Simulation summary

| compound | symmetry | functional | remark | result | expt. |
|---|---|---|---|---|---|
| CsK2PuO5 | Immm | r²SCAN | - | electron density-of-states effective mass 14 mₑ; effective density of states for electrons at T = 300 K 1.3e+21 cm⁻³; E(next same-spin CB) − E(lowest CB) 0.00 eV; hole mass 4.7 mₑ; density of states effective mass of holes 4.6 mₑ; effective density of states for holes at T = 300 K 2.5e+20 cm⁻³ | - |
| TiV2O6 | Cm | r²SCAN+U shifted to the HSE06 gap | - | calculated absorption threshold measured from the band-gap energy 0.11 eV; direct optical absorption onset E_onset at 10 μm⁻¹ 2.90 eV; α_direct at λ = 589 nm 0.00 per μm; ideal solar cell efficiency η (thickness L = 0.5 μm, direct absorption) 7.4 % | - |
| Y4CCl6 | Pbam | r²SCAN+rVV10 | - | ΔHf -2.20 eV/atom | - |
| Cu2MnIn | Fm-3m | r²SCAN | metallic, and in good metals electrons carry most of the heat | carrier thermal conductivity LσT at 300 K calculated with PBEsol 81 W/m-K; K/μ 2.99; longitudinal elastic wave velocity (vl) 4.38 km s⁻¹; shear sound velocity 2.11 km s⁻¹; average sound velocity 2.37 km s⁻¹; Debye temperature (ΘD) 288 K; theoretical minimum κL 0.80 W/m-K | - |
| BaCuOsO5 | C2/c | r²SCAN+U | - | principal EFG component Vzz at the Ba site 13.2 ×10²¹ V/m²; asymmetry parameter η of the Ba EFG tensor 0.61; size of the Ba NMR quadrupolar coupling CQ 75.3 MHz; highest zero-field quadrupole resonance frequency of the Ba nuclei 39.9 MHz; principal EFG component Vzz at the Cu site -2.21 ×10²¹ V/m²; asymmetry parameter η of the Cu EFG tensor 0.08 | - |
| HfTiPd2Sn2 | Pm | r²SCAN | - | energy spacing of the two uppermost valence bands 0.00 eV | - |
| MgNiP2O7 | P21/c | r²SCAN+U shifted to the HSE06 gap | - | long-wavelength refractive index 1.66; optical permittivity ε_opt 2.74; refractive index at a wavelength of 589 nm 1.67; static electronic birefringence 0.016; refractive-index anisotropy at 589 nm 0.016; Abbe number Vd 72 | - |
| Ti6NiS2 | P-62m | r²SCAN | - | reflectance at 450 nm 52 %; reflectance at 550 nm 57 %; reflectance at 633 nm 61 %; reflectance at 650 nm 61 % | - |
| BaRh3Si6 | Cmcm | r²SCAN | - | abs. cross section per particle volume (small sphere in water, 400–700 nm) 12 μm²/μm³; abs. cross section per particle volume (small sphere in water, 700–1350 nm) 5.0 μm²/μm³ | - |
| Ca5Sn3 | I4/mcm | r²SCAN | - | mean Bader atomic volume of calcium 17.3 Å^3; mean Bader atomic volume of tin 56.5 Å^3 | - |
| β-GaS | P63/mmc | r²SCAN+rVV10 | - | elastic stiffness constant C11 125 GPa; elastic stiffness constant C12 34.3 GPa; elastic stiffness constant C13 11.1 GPa; elastic stiffness constant C33 31.9 GPa; elastic stiffness constant C44 9.5 GPa | C11 157 GPa (β, single crystal, Brillouin scattering), C12 33.2 GPa (β, single crystal, Brillouin scattering), C13 15 GPa (295 K, ultrasound), C33 38 GPa (Brillouin scattering by Polian et al.), C44 9.8 GPa (Brillouin scattering by Polian et al.) |
| MgFe2PdO6 | R3 | r²SCAN+U | - | CBM effective mass 3.60 mₑ | - |
| Fe5B3 | I4/mcm | r²SCAN | - | closest B–B contact distance 1.80 Å; nearest-neighbour bond length d(Fe–B) 2.15 Å | - |
| GaSnO2 | R-3m | r²SCAN | - | imaginary part of the interband dielectric function at 0.5 eV 13; imaginary part of the interband dielectric function at 0.75 eV 5.0; imaginary part of the interband dielectric function at 1 eV 2.0; imaginary part of the interband dielectric function at 1.25 eV 1.2; imaginary part of the interband dielectric function at 1.5 eV 1.0; imaginary part of the interband dielectric function at 2 eV 0.59 | - |
| La2CuRhO6 | P21/m | r²SCAN+U | - | avg. Bader charge (La) 2.16 e; avg. Bader charge (Cu) 1.17 e; avg. Bader charge (Rh) 1.57 e; avg. Bader charge (O) -1.18 e | - |
| Sr2CuAu4Si3 | P-4m2 | r²SCAN | - | size of the Cu NMR quadrupolar coupling CQ 18.5 MHz; highest zero-field quadrupole resonance frequency of the Cu nuclei 9.24 MHz | - |